First-principles data

MoAlB MAB phase (Cmcm); DFT-PBE; net magnetization: 0.00 Bohr magnetons per atom
KHf$_3$Te$_6$ (P$\bar{3}$1m); r2SCAN+rVV10; crystal density: 6.20 g/cm3; energy relative to competing phases: -8 meV/atom; cohesive energy per atom: 4.64 eV/atom; DOS at the Fermi level: 0.35 per eV per atom
LuNbOs$_2$ (P4/mmm), (110) surface plane; DFT-r2SCAN; WF: 4.19 eV
wulfenite (PbMoO4) (I41/a); PBEsol, Reuss's bound at 300 K; Reuss-averaged bulk modulus at 300 K (PBEsol): 68.5 GPa [measured: bulk modulus = 70.8 GPa (wulfenite, single crystal, 298 K, adiabatic)]
CaCo$_{12}$B$_6$ (R$\bar{3}$m), double counting: fixed, kelvin: 600; PBEsol+DMFT at 600 K with a fixed double counting, paramagnetic; charge gap of the paramagnetic DMFT solution: 0.0 eV; DFT+DMFT mass enhancement factor: 1.7; γ per formula unit (DMFT): 118.5 mJ/(mol K²); maximum single-axis long-lived local moment of the paramagnetic phase from DMFT: 0.4 μ_B; largest equal-time local moment along one axis in DMFT: 1.50 μ_B
Yb$_2$Sn (P6$_3$/mmc); DFT-r2SCAN; formation energy: -0.73 eV/atom
La$_2$CdAl$_3$ (Pmm2); DFT-PBEsol; net magnetization: 0.00 Bohr magnetons per atom
LiBC$_4$N$_4$ (P$\bar{4}$3m); DFT-HSE06; atomic volume: 16.6 Å³/atom
Rb$_3$Mg$_2$HgBi$_3$ (Pmmn); DFT-HSE06; calculated E$_g$ (direct): 0.40 eV
Ti2VC3 (I4/mmm); DFT-PBE; formation energy: -0.69 eV/atom
Cs$_7$V$_2$F$_{11}$ (P$\bar{6}$); r2SCAN+U; formation energy: -2.77 eV/atom
K$_3$LiAg$_2$As$_2$ (C2/m); DFT-HSE06; calculated E$_g$ (direct): 1.77 eV; crystal density: 3.60 g/cm3; energy relative to competing phases: 17 meV/atom
Rb$_3$MnO$_3$ (C2/m); DFT-r2SCAN; net magnetization: 0.00 Bohr magnetons per atom
V3Sb2 (C2/m); DFT-r2SCAN; atomic volume: 18.7 Å³/atom
Tl$_2$HgO$_2$ (C2/m); an optimally tuned hybrid with spin-orbit coupling; calculated electronic band gap: 1.77 eV
CaB$_2$O$_4$(I), spin polarization neglected; r2SCAN+rVV10; formation energy: -2.95 eV/atom [measured: CaB2O4 (orthorhombic, Pbcn): formation enthalpy = -2031 kJ/mol]
CuO (P4$_2$/m); DFT-PBE; formation energy: -0.51 eV/atom [measured: CuO (monoclinic, C2/c): formation enthalpy = -157.3 kJ/mol]
ThTe2 (R-3m); r2SCAN+rVV10; atomic volume: 40.5 Å³/atom
LiNiMnO$_4$ (Imma); r2SCAN+U; calculated electronic band gap: 0.42 eV
CsLuS2 (P63/mmc); DFT-HSE06; atomic volume: 28.0 Å³/atom
KCa2(HPO4)(H2PO4)3·2H2O (P1); DFT-r2SCAN; formation energy: -1.98 eV/atom
K4HfS4 (P-43m); HSEsol; calculated E$_g$ (direct): 3.60 eV; crystal density: 2.69 g/cm3; energy relative to competing phases: 269 meV/atom
Ge$_5$F$_{12}$ (P2$_1$/c); r2SCAN+rVV10; atomic volume: 14.2 Å³/atom [measured: volume = 15.12 Å³/atom (diffraction)]
Fe3GaTe2 (P63/mmc); DFT-r2SCAN; calculated electronic band gap: 0.00 eV
K$_2$ZnSi (Cmcm); DFT-r2SCAN; net magnetization: 0.00 Bohr magnetons per atom
Eu$_3$(PO$_4$)$_2$ (P$\bar{3}$); r2SCAN+rVV10; atomic volume: 16.4 Å³/atom
Na$_2$YCo$_3$O$_8$ (R$\bar{3}$m); DFT-r2SCAN (remark: the magnetic order is undecided); highest magnetic moment on any atom: 0.50 μ_B; magnetization: 0.15 T; abs(P(E$_F$)): 100 %; min(E$_{non}$-FM) − E$_{FM}$: 1 meV per magnetic atom
Co$_4$Sb$_5$As$_3$ (P1); DFT-r2SCAN; formation energy: -0.12 eV/atom
FeCr$_2$O$_7$ (C2); r2SCAN+U; net magnetization: 0.00 Bohr magnetons per atom
ZrNiCu4 (F-43m); DFT-r2SCAN; atomic volume: 13.0 Å³/atom
Mn$_2$CoSn (Pmm2); DFT-PBE; atomic volume: 14.2 Å³/atom
MnF3 (C2/c); DFT (HSE06); HSE06 band gap before the G0W0 quasiparticle correction: 2.38 eV